compound & space group & theory & calculated band gap E$_{g}$ [eV] & observed \\
\hline
LaZnAl$_{3}$ & No. 107 & r²SCAN & 0.0 & - \\
Y$_{2}$O$_{2}$S & No. 71 & r²SCAN & 3.5 & Y2O2S (P-3m1): band gap 4.7 eV \\
Li2VO2N & Cmc21 & HSE & 4.0 & - \\
Au$_{3}$TaTe$_{4}$ & No. 215 & HSE & 1.8 & - \\
BiRhO$_{3}$ & No. 160 & HSE & 1.7 & BiRhO3 (Pnma): band gap 1.3 eV (powder, diffuse reflectance) \\
B$_{2}$O$_{3}$ & No. 92 & DD-r²SCANH & 10.9 & B2O3 (phase not stated): band gap 9.0 eV \\
LuSc(BO3)2 & P21/c & DD-r²SCANH with spin-orbit coupling & 8.0 & - \\
BaFe$_{2}$Se$_{4}$ & No. 87 & HSE & 1.9 & - \\
NaBi$_{3}$O$_{4}$Br$_{2}$ & No. 38 & r²SCAN & 2.7 & - \\
C$_{5}$H$_{4}$O$_{3}$N$_{4}$ & No. 1 & HSE06+D3 & 4.1 & - \\
CsWO$_{3}$F & No. 8 & PBE0 & 4.1 & - \\
ScMoC$_{2}$ & No. 63 & r²SCAN & 0.0 & - \\